Zn3CuSn3SiP8 [C2] by DFT (PBEsol) => enthalpy of formation -0.2 eV atom⁻¹
post-perovskite MgGeO3, C atom occupying an O lattice site (4-fold site), 1 out of 30 by DFT-LDA => calculated energy separation between the highest filled and lowest empty states 0.231 eV
CdHg2Te3 [P3m1] by r2SCAN meta-GGA => cell parameter a 4.648 Å, c lattice constant 22.75 Å
La2Ir4AlSn3 [P-4m2], Cd atom occupying an Al lattice site, 1 out of 4 by HSE06 hybrid DFT => substitution energy 1.3 eV
Zr2Ti2CrN5 [I4/mmm], (110)-oriented surface, 8.7 Å slab by r2SCAN meta-GGA => mean nearest-neighbor separation 2.086 Å, z_max − z_min of the slab's atomic positions 6.812 Å, shortest interatomic contact 1.949 Å
Cr3MnGa2 [P4mm], Sn atom occupying a Ga lattice site (next to 6 Cr, 4 Ga and 4 Mn), 1 out of 8 by DFT (PBEsol) => substitution energy 1.1 eV
HfZr2TiS8 [P2], 2D sheet, 1L by rev-vdW-DF2 => calculated minimum vertical band gap 0.738 eV
Co6PdNi [P3m1], (11-20) surface, 3.8 Å film by HSE06 hybrid DFT (remark: doubtful: the run may have ended in a false, metastable or unconverged electronic or spin state) => density of states within about 0.2 eV of the Fermi energy 0.162 states/eV per atom, spin polarization near the Fermi level 39.23 %, maximum local spin moment 2.352 Bohr magnetons
Ti2IrPtCu2Al2 [P-4m2], Si atom occupying an Al lattice site, 1 out of 8 by DFT (PBEsol) => substitution energy 0.3 eV
YO [R-3m], (11-20)-oriented surface, 10.7 Å slab by r2SCAN meta-GGA => mean nearest-neighbor separation 2.186 Å, z_max − z_min of the slab's atomic positions 9.243 Å, shortest interatomic contact 2.142 Å
ScZr4N5, (110)-oriented film, ~10 Å slab cut parallel to {210} of the cubic parent structure, with O occupying the outermost N sites by rev-vdW-DF2 => workfunction 2.7 eV
LiSbS [P2_1/m] by r2SCAN+D4 (remark: doubtful: it includes the strain energy of another functional's geometry) => enthalpy of formation -0.9 eV atom⁻¹
SrPd2ZnGa [I-4m2], neutral Pd vacancy, 25-atom cell by DFT-LDA => density of states within about 0.4 eV of the Fermi energy 0.454 states/eV per atom
SrRuIrSi2 [I-4m2] by HSE06 hybrid DFT (remark: doubtful: it includes the strain energy of another functional's geometry) => enthalpy of formation -0.9 eV atom⁻¹
BaSrRhH5 [Imm2] by r2SCANh => calculated VBM–CBM gap 1.1 eV
AuCu2 [I4_1/amd] by r2SCAN meta-GGA => enthalpy of formation 0.0 eV atom⁻¹
Co8Pt [I4/mmm], neutral O interstitial defect, supercell size: 27 atoms, chemical potential limit: Co-rich by r2SCAN meta-GGA => E_form -0.5 eV
Zr3SnO8 [P-43m], Bi substituting for Sn, 1 in 4 by DFT-LDA => net spin magnetic moment per cell 1 Bohr magnetons, maximum local spin moment 0.253 Bohr magnetons
ceria (CeO2) [Fm-3m] by DFT (PBEsol) => calculated VBM–CBM gap 2.0 eV; vs experiment: band gap = 3.23 eV (fluorite, diffuse reflectance)
VW2 [I4/mmm], (001)-oriented surface, 9.2 Å slab by TM => density of states within about 0.2 eV of the Fermi energy 1.498 states/eV per atom
Co7Pt [Fm-3m], Fe atom occupying a Co lattice site (next to 12 Co), 1 out of 28 by DFT (PBEsol) => density of states within about 0.4 eV of the Fermi energy 1.132 states/eV per atom, spin polarization near the Fermi level -60.41 %, net spin magnetic moment per cell 49.28 Bohr magnetons, maximum local spin moment 2.783 Bohr magnetons
TiNbCSn [P-3m1], neutral antisite Ti on the Nb sublattice, 32-site supercell, all Δμ = 0 relative to the elemental phases by HSE06 hybrid DFT (remark: doubtful: it includes the strain energy of another functional's geometry) => E_form -0.6 eV
Mg2PdGa8 [Cmmm], Pb substituting for Ga (site 1 of 3), 1 in 24 by r2SCAN meta-GGA (remark: doubtful: it relaxed to a cell whose proportions differ from the given one's by over 8%) => substitution energy 0.1 eV
CoS2O6F2 [P-3], sheet, 1 layer by SOGGA => electron affinity (EA) 5.5 eV
In2Sb2SeTe5 [Cm], neutral antisite Te on the In sublattice (6-fold site), 30-site supercell by rVV10 => density of states within about 0.4 eV of the Fermi energy 0.319 states/eV per atom
RbCrSe2 [P-3m1], (11-20) surface, 7.6 Å film by HSEsol => calculated VBM–CBM gap 1.0 eV
ZnAl5S8 [F-43m], P atom occupying a S lattice site (next to 3 Al and 1 Zn), 1 out of 32 by DFT (PBEsol) => density of states within about 0.4 eV of the Fermi energy 0.146 states/eV per atom
MgZn7S5Se3 [P3m1], neutral antisite S on the Se sublattice (site 3 of 3), 48-site supercell, all Δμ = 0 relative to the elemental phases by PET-OMAD-S (machine-learned potential) => E_form -0.3 eV
trirutile Ta2VO6, In atom occupying a vanadium lattice site, 1 out of 4 by DFT (PBEsol) (remark: not the ground state; doubtful: the moment doesn't fit the electron count, so bands are partly filled on this k-mesh) => net spin magnetic moment per cell 8.644 Bohr magnetons, maximum local spin moment 1.915 Bohr magnetons
La5Pd2Au [I4/mcm], neutral Pd vacancy, 32-atom cell by r2SCAN+SOC => density of states within about 0.4 eV of the Fermi energy 1.090 states/eV per atom
MnGaGe [P4/nmm], As substituting for Ga, 1 in 8 by DFT (PBEsol) => cell parameter a 3.929 Å, c lattice constant 5.619 Å, avg. dopant–NN distance (9 neighbors) 2.625 Å, relative variation of the volume per atom 0.215 %
ZnAl3 [P4/mmm], (110)-oriented surface, 8.0 Å slab by r2SCAN meta-GGA => density of states within about 0.2 eV of the Fermi energy 0.410 states/eV per atom